{"compound": "As1 Mg1 Na1", "space_group": "P4/nmm", "method": "PBE", "unit-cell parameter a [angstrom]": 4.419, "lattice parameter c [angstrom]": 7.175, "theoretical density [g/cm³]": 2.896, "mean nearest-neighbour distance [angstrom]": 2.799, "shortest Na–neighbor distance in the first coordination shell [angstrom]": 2.990, "longest Na–neighbour distance in the first coordination sphere [angstrom]": 3.669, "lab value": "a = 4.422 Å"}
{"compound": "Al2 As5 In4 Sb1", "space_group": "Cm", "system": "+2% (100) biaxial strain, out-of-plane dimension fixed", "method": "PET-OMAD-S (machine-learned potential)", "E_strained − E_unstrained [meV atom⁻¹]": 8.514, "average in-plane normal stress (+ tensile, − compressive) [GPa]": 2.385}
{"compound": "Hf5TaC4", "space_group": "P-3m1", "method": "PBE", "remark": "doubtful: the k-mesh, or the interpolation on it, may be too coarse", "density of states N(E) averaged over approximately E_F ± 0.2 eV [states/eV per atom]": 0.362}
{"compound": "YMn4Cu3O12", "space_group": "Im-3", "method": "PBE+U", "unit-cell parameter a [angstrom]": 7.417, "lab value": "a = 7.252 Å (CaCu3Mn4O12 type)"}
{"compound": "Sr2ZrTiO6", "space_group": "I4/m", "system": "-2.25% uniaxial strain along [110], other dimensions held", "method": "PET-MAD-S 1.6+D3(BJ) (machine-learned potential)", "E_strained − E_unstrained [meV atom⁻¹]": 6.410, "uniaxial stress σ (positive in tension) [GPa]": -7.345}
{"compound": "In1 Nb1 S4", "space_group": "R-3m", "method": "PBEsol", "density of states N(E) averaged over approximately E_F ± 0.2 eV [states/eV per atom]": 0.472}
{"compound": "Se", "space_group": "Pm-3m", "method": "PBE+D3(BJ)", "atomic volume [A^3/atom]": 21.8, "lab value": "Se (P21/c): volume = 30.13 Å³/atom (diffraction)"}
{"compound": "Al4PAs2Sb", "space_group": "Pmm2", "system": "-0.5% uniaxial strain along [001]", "method": "PBEsol", "E_strained − E_unstrained [meV atom⁻¹]": 0.129, "uniaxial stress σ (positive in tension) [GPa]": -0.328}
{"compound": "alpha′-Ag₃In", "space_group": "Pm-3m", "method": "MACE-MPA-0 (machine-learned potential)", "atomic volume [A^3/atom]": 19.0, "lab value": "volume = 17.79 Å³/atom (diffraction)"}
{"compound": "Al1 Ga1 N3 Y1", "space_group": "P3m1", "system": "lattice parameters set to YScAlN₃ values", "method": "PBE", "mean nearest-neighbour distance [angstrom]": 2.215, "mean distance between the gallium site and the 6 closest atoms [angstrom]": 2.236}
{"compound": "Se4 Sn1 Ta1", "space_group": "P-3m1", "method": "PET-OMat-S (machine-learned potential)", "remark": "doubtful: it includes the strain energy of another functional's geometry", "formation energy [eV per atom]": -0.38}
{"compound": "MnFeCo3Ni3", "space_group": "Pmmm", "method": "r²SCAN+rVV10", "density of states N(E) averaged over approximately E_F ± 0.2 eV [states/eV per atom]": 0.705, "spin polarisation of the electronic states near the Fermi level [%]": -49.67, "largest single-site spin moment (m_max) [μB]": 3.121}
{"compound": "As1 Th1", "space_group": "Pm-3m", "method": "r2SCAN", "atomic volume [A^3/atom]": 24.3, "lab value": "As1 Th1 (Fm-3m): volume = 26.62 Å³/atom (diffraction)"}
{"compound": "Hf2 S7 Sn2 Te1", "space_group": "Cm", "system": "under an applied pressure of 4 GPa", "method": "r2SCAN", "calculated smallest valence-to-conduction band gap at the same k-point [eV]": 0.232}
{"compound": "4H-SiC", "space_group": "P6₃mc", "method": "PBEsol", "lowest Γ-point phonon frequency excluding acoustic modes (imaginary reported as negative) [1/cm]": 188.8, "average ε_∞": 7.154, "lab value": "electronic permittivity = 6.78 (4H, along c)"}
{"compound": "Al3 Ga1 O6", "space_group": "R32", "method": "r2SCAN", "remark": "doubtful: it includes the strain energy of another functional's geometry", "energy per atom referenced to the R3 atomic arrangement [meV atom⁻¹]": 1.351}
{"compound": "Li3CrFe2O6", "space_group": "C2/m", "method": "PBE+U", "largest single-site spin moment (m_max) [μB]": 4.270}
{"compound": "Cd2 Mg1 O4 Zn1", "space_group": "Amm2", "system": "-1.2% isotropic strain within the (001) plane", "method": "PBE", "calculated smallest valence-to-conduction band gap at the same k-point [eV]": 0.433}
{"compound": "As2 Ba1 Pd2", "space_group": "I4/mmm", "system": "initialized in the C2/m phase", "method": "PBEsol", "remark": "doubtful", "density of states N(E) averaged over approximately E_F ± 0.2 eV [states/eV per atom]": 0.468, "energy difference ΔE with respect to the P4/mmm phase [meV atom⁻¹]": -27.81}
{"compound": "Mo1 Nb1 P3 Ta1", "space_group": "P3m1", "method": "revPBE", "density of states N(E) averaged over approximately E_F ± 0.2 eV [states/eV per atom]": 0.379}
{"compound": "Mo1 Re1 S4", "system": "sheet, lattice parameters set to MoReSe₄ values", "method": "PBE", "vacuum work function [eV]": 4.43}
{"compound": "Cs2 Fe1 Ge2 O6", "space_group": "C222₁", "method": "PBE+U", "unit-cell parameter a [angstrom]": 7.133, "unit-cell edge length b [angstrom]": 10.39, "lattice parameter c [angstrom]": 11.16}
{"compound": "Al6 Fe1 Mo1", "space_group": "C2/m", "system": "+2.4% isotropic strain within the (100) plane", "method": "EAM (force field)", "remark": "doubtful: it relaxed to a cell whose proportions differ from the given one's by over 8%", "atomic volume [A^3/atom]": 16.5}
{"compound": "Mn1 Ni1", "space_group": "R-3m", "system": "+3% (0001) biaxial strain, out-of-plane dimension fixed", "method": "LDA", "mean nearest-neighbour distance [angstrom]": 2.463, "shortest Mn–neighbor distance in the first coordination shell [angstrom]": 2.463, "longest Mn–neighbour distance in the first coordination sphere [angstrom]": 2.472}